DFT results

Q: What does PET-MAD-S 1.6 (machine-learned potential) give for orthorhombic Ag3Cu3Bi2 in #25?
A: The cell volume per atom is 18.5 A^3/atom.

Task: estimate the r2SCAN result for ZrAgZnC2 in I-4m2 (at 3 GPa).
Answer: cell volume per atom 18.4 A^3/atom

Task: estimate the PET-OMat-S (machine-learned potential) result for trigonal SiC in #156 (under biaxial strain of -1.5% in the (0001) plane).
Answer: cell volume per atom 10.2 A^3/atom
Experimentally, unstrained SiC (R3m) has a volume of 10.33 Å³/atom (diffraction).

Task: estimate the PET-OMat-S (machine-learned potential) result for orthorhombic MgCoO2 in #47 (under biaxial strain of +2% in the (100) plane).
Answer: cell volume per atom 10.0 A^3/atom

Q: What does PBE+D3(BJ) give for hexagonal ReMo3S8 in #187?
A: The cell volume per atom is 17.1 A^3/atom.

Q: What does PBE give for Zn2SnGeO6 in R3 (+1.5% biaxial strain in the (0001) plane)?
A: The cell volume per atom is 11.0 A^3/atom.

Task: estimate the PET-OMAD-S (machine-learned potential) result for Li5Cl4Br in I4/mmm (at 16 GPa).
Answer: cell volume per atom 13.0 A^3/atom

Task: estimate the CHGNet 0.3.0 (machine-learned potential) result for rhombohedral ordered In0.5Al0.5Sb in #160.
Answer: cell volume per atom 33.2 A^3/atom

Q: What does r2SCAN give for CdHgSe2 in P-4m2?
A: The cell volume per atom is 29.3 A^3/atom.

Q: What does PBE give for cubic SrI2 in #225 (under biaxial strain of -1.5% in the (001) plane)?
A: The cell volume per atom is 42.4 A^3/atom.
In experiments on unstrained SrI2 (Pbca), the volume is 41.18 Å³/atom (diffraction).

Task: estimate the PBE result for rhombohedral IrPt in #166.
Answer: cell volume per atom 15.0 A^3/atom

Q: What does GFN1-xTB (tight binding) give for GaAlAs2 in P3m1?
A: The cell volume per atom is 22.8 A^3/atom.

Q: What does rigid-ion Morse (force field) give for rhombohedral MgZn6O7 in #160 (under biaxial strain of +2% in the (0001) plane)?
A: The cell volume per atom is 12.0 A^3/atom.

Task: estimate the PBE result for Ni2InSn in Fm-3m (+2% biaxial strain in the (001) plane).
Answer: cell volume per atom 16.1 A^3/atom

Q: What does GFN1-xTB (tight binding) give for trigonal Co3ZnSi5 in #156 (under biaxial strain of +1.2% in the (0001) plane)?
A: The cell volume per atom is 14.2 A^3/atom.

Task: estimate the MACE-MPA-0 (machine-learned potential) result for Y3ScO6 in P3m1.
Answer: cell volume per atom 13.3 A^3/atom

Q: What does r2SCAN give for rock-salt YSe in #225 (pressure: 4 GPa)?
A: The cell volume per atom is 22.9 A^3/atom.
As measured, YSe (Fm-3m) at ambient pressure has a volume of 23.19 Å³/atom (diffraction).

Task: estimate the GFN1-xTB (tight binding) result for 2H-Si0.5Ge0.5 (under uniaxial strain of -1.2% in the [0001] direction).
Answer: cell volume per atom 23.0 A^3/atom

Task: estimate the PBE result for TaNbO5 in P21/m (-1.2% uniaxial strain along [010]).
Answer: cell volume per atom 14.0 A^3/atom

Q: What does PBE give for AuAg in P-6m2?
A: The cell volume per atom is 17.9 A^3/atom.

Task: estimate the PBE result for tetragonal TaAs in #109.
Answer: cell volume per atom 17.6 A^3/atom

Q: What does PW91 give for rhombohedral TlGaPAs in #160?
A: The cell volume per atom is 26.1 A^3/atom.

Q: What does rSCAN give for tetragonal Pb3ZrNb2O9 in #123?
A: The cell volume per atom is 13.8 A^3/atom.

Task: estimate the PBE result for monoclinic MnFeOS in #6.
Answer: cell volume per atom 14.3 A^3/atom

Task: estimate the PET-OMat-S (machine-learned potential) result for Hf3NiSi4 in Pm (+0.75% biaxial strain in the (010) plane).
Answer: cell volume per atom 16.4 A^3/atom

Q: What does GFN1-xTB (tight binding) give for hexagonal WSSe in #187 (under biaxial strain of +2% in the (0001) plane)?
A: The cell volume per atom is 18.5 A^3/atom.

Task: estimate the r2SCAN result for Hf4TiN5 in I4/mmm (+0.5% biaxial strain in the (001) plane).
Answer: cell volume per atom 11.3 A^3/atom

Task: estimate the r2SCAN+rVV10 result for hexagonal ScBN2 in #189.
Answer: cell volume per atom 10.7 A^3/atom

Q: What does PBE give for trigonal ordered Mg0.5Zn0.5Se in #156 (under biaxial strain of +0.8% in the (0001) plane)?
A: The cell volume per atom is 25.5 A^3/atom.

Task: estimate the r2SCAN result for rhombohedral CdSiN2 in #160 (under biaxial strain of -0.5% in the (0001) plane).
Answer: cell volume per atom 12.1 A^3/atom

Task: estimate the AM05 result for rhombohedral SrPbO2 in #166 (pressure: 4 GPa).
Answer: cell volume per atom 16.6 A^3/atom

Task: estimate the r2SCAN result for monoclinic Zr2N2O in #11 (under biaxial strain of +3% in the (001) plane).
Answer: cell volume per atom 13.3 A^3/atom